Simulation summary

Calculations on AuAg₂K₃As₂ [P1] with DFT (r2SCAN) yield a calculated band-gap energy of 1.2 eV.

Calculations on Cu₅Ta [P6̄2m] with TM yield a calculated band-gap energy of 0.0 eV.

Calculations on As₃Cl₁₄Br [I4/m] with HLE17 yield a calculated band-gap energy of 0.7 eV.

With AM05, we obtain for L10 MnPt (biaxially strained by +2% in the (100) plane) a calculated band-gap energy of 0.0 eV. Measurements on unstrained MnPt (P4/mmm) find a band gap of 0 eV (metallic, no gap).

Calculations on AuSbSe [C2/m] (P = 4 GPa) with BEEF-vdW yield a calculated band-gap energy of 0.0 eV.

Calculations on Ta₂VScO₈ [P2] (biaxially strained by +3% in the (001) plane) with HSEsol yield a calculated band-gap energy of 2.8 eV.

Calculations on CrRbS₂ [C2/c] with r2SCANh yield a calculated band-gap energy of 1.7 eV.

Calculations on Li₃PSe₄ [Pmn2₁] (biaxially strained by -2.4% in the (010) plane) with hybrid DFT (HSE06) yield a calculated band-gap energy of 2.9 eV.

With hybrid DFT (HSE06), we obtain for MnTlOSe [P4/nmm] a calculated band-gap energy of 0.0 eV.

With CAM-B3LYP, we obtain for In₂Cu₂MgS₅ [Cc] a calculated band-gap energy of 4.2 eV.

Calculations on PbO2 [Fm-3m] (at 4.5 GPa) with rSCAN yield a calculated band-gap energy of 0.0 eV. In experiments on PbO2 (β, P42/mnm) at ambient pressure, the optical gap is 1.7 eV.

Calculations on Sn₄Fe [P4/mcc] (biaxially strained by +1.5% in the (001) plane) with DFT (PBEsol) yield a calculated band-gap energy of 0.0 eV.

Calculations on Ti₃Y₅N₈ [R3̄m] with AM05 yield a calculated band-gap energy of 0.0 eV.

With hybrid DFT (HSE06), we obtain for B₂Al₅As₄P₃ [R3m] a calculated band-gap energy of 1.3 eV.

With HISS, we obtain for AlB2-type MnB2 [P6/mmm] (+1.12% shear strain between [1-100] and [0001]) a calculated band-gap energy of 0.0 eV. Measurements on unstrained MnB2 (P6/mmm) find a band gap of 0 eV (a metal, no gap).

Calculations on Al₄NiCoIr₂ [P4mm] with hybrid DFT (HSE06) yield a calculated band-gap energy of 0.0 eV.